First-principles data

| compound | symmetry | system | experimental value | method | result |
|---|---|---|---|---|---|
| Li3PSe4 | I-42m | - | - | r²SCAN | atomic volume 22.9 Å^3/atom |
| CeRuSi3 | I4mm | (100) surface, 10.4 Å film | bulk CeRuSi3 (I4mm): band gap = 0 eV (a metal, no gap) | GGA-PBEsol | calculated band gap E_g 0.00 eV |
| ZrSn4S10 | - | P incorporated on the S sublattice (site 2 of 5) in a sheet, 1 in 20 | - | r²SCAN | calculated width of the largest electronic gap close to E_F 0.557 eV; calculated HOMO-LUMO energy gap ΔE_HL 0.557 eV |
| HfTi3Cu2 | P4mm | (110) surface, 8.4 Å film | - | r²SCAN | density of states within about 0.2 eV of the Fermi energy 1.230 states/eV per atom |
| tetragonal AgZn2AlS4 | I-42m | Hg incorporated on the Al sublattice, 1 in 4 | - | HSE | calculated width of the largest electronic gap close to E_F 2.179 eV; calculated HOMO-LUMO energy gap ΔE_HL 0.000 eV; maximum atom-resolved spin moment 0.128 μB |
| trigonal Sn5Te7 | P-3m1 | - | - | SCAN+rVV10 | density of states within about 0.4 eV of the Fermi energy 0.491 states/eV per atom |
| hexagonal Zr2PtPdAl2 | P-6m2 | Ag incorporated on the Pd sublattice, 1 in 6 | - | PET-MAD-S 1.6 (machine-learned potential) | substitution energy E_sub 1.25 eV |
| trigonal SrMgZnSb2O8 | P3 | - | - | HSE | atomic volume 17.4 Å^3/atom |